Simulation summary

[PET-MAD-S 1.6 (machine-learned potential)] BaSrHf2O6 (space group Fm-3m, cubic), (111) plane strained biaxially by +1%: E_strained − E_unstrained = 2.768 meV atom⁻¹, avg. in-plane stress (+ = tension) = 3.070 GPa
[PBEsol] MgZnO2 (space group Pmc21, orthorhombic), uniaxial strain ∥ [100]: +2%: V/N = 11.9 Å³/atom
[PBEsol] Mn3NiN (space group P-4m2, tetragonal), (001) plane strained biaxially by +2.4%: lattice parameter along the a axis = 3.840 Å, lattice parameter c = 3.678 Å, mass density = 7.274 g/cc, mean distance to the closest neighbouring atom = 2.023 Å, min. Mn–1NN distance = 1.839 Å, longest Mn bond length in the first coordination shell = 1.923 Å
[PBEsol] LiPdGa2 (space group Fm-3m, cubic), (001) plane strained biaxially by +2.4%: mass density = 7.324 g/cc, mean distance to the closest neighbouring atom = 2.652 Å, min. Pd–1NN distance = 2.652 Å, longest Pd bond length in the first coordination shell = 2.652 Å, strain component in the direction normal to (001) = -3.350 %
[PBE] BeZn2 (space group Amm2, orthorhombic), (100) plane strained biaxially by -0.5%: V/N = 12.6 Å³/atom
[PET-MAD-S 1.6+D3(BJ) (machine-learned potential)] cubic CdS (space group F-43m, cubic), (111) plane strained biaxially by +0.75%: V/N = 25.2 Å³/atom; vs measured: unstrained CdS (F-43m): volume 24.81 Å³/atom (diffraction)
[PBEsol+D3(BJ)] KLaSn2O6 (space group P4/mmm), +0.5% biaxial strain in the (110) plane: computed electronic band gap = 1.71 eV
[PET-OMat-S (machine-learned potential)] WReSe4 (space group P-6m2) (remark: doubtful: it includes the strain energy of another functional's geometry): heat of formation = -0.32 eV per atom